First-principles data

| Compound | Symmetry | System | Functional | Remark | Result | measured |
|---|---|---|---|---|---|---|
| HfZr₃O₈ | I4̄2m, no. 121 | Nb_{Zr} (site 2 of 2), 1 in 12 | r2SCAN | - | unit-cell parameter a 5.079 angstrom; unit cell dimension c 10.39 angstrom; ⟨dNN⟩ (dopant site, 4-fold coordination) 2.007 angstrom; atomic volume change ΔΩ/Ω0 -0.380 % | - |
| calcium peroxide (CaO₂) | Pna2₁, no. 33 | (100) surface, 7.0 Å film | HSE06 | - | calculated minimum direct energy gap 4.169 eV | - |
| HfZrSSe₃ | - | free-standing 2D crystal | PBEsol | - | calculated largest gap near EF 0.451 eV; calculated highest occupied to lowest unoccupied eigenvalue gap 0.451 eV | - |
| RbK₄F₅ | - | (110)-oriented slab, about 11 Å thick ({321} on the underlying cubic axes), with Na for the outermost K | PBEsol | - | average nearest-neighbor distance ⟨dNN⟩ 2.438 angstrom; vertical distance between the top and bottom atoms 9.610 angstrom; dNN between a substituted site and the rest of the film 2.090 angstrom | - |
| Nb₈CN₃ | P3̄m1, no. 164 | Cl_{N} (site 2 of 2), 1 in 12 | BEEF-vdW | doubtful: it includes the strain energy of another functional's geometry | ΔE_sub 4.54 eV | - |
| Bi₂OS₂ | Cmme, no. 67 | - | LDA | - | calculated largest gap near EF 0.823 eV; calculated highest occupied to lowest unoccupied eigenvalue gap 0.823 eV | Bi2OS2 (P4/nmm): optical gap 0.99 eV (from a Tauc plot that assumes a direct transition, at an unstated temperature, by diffuse reflectance, on a powder) |
| strontium orthosilicate (Sr₂SiO₄) | Fddd, no. 70 | (001) surface, 6.4 Å film | PBEsol+D3(BJ) | - | calculated E_gap 3.53 eV | - |
| ScBiSe | P4/nmm, no. 129 | - | PBEsol | without LO-TO splitting | ω_max(Γ) 238 cm⁻¹ | - |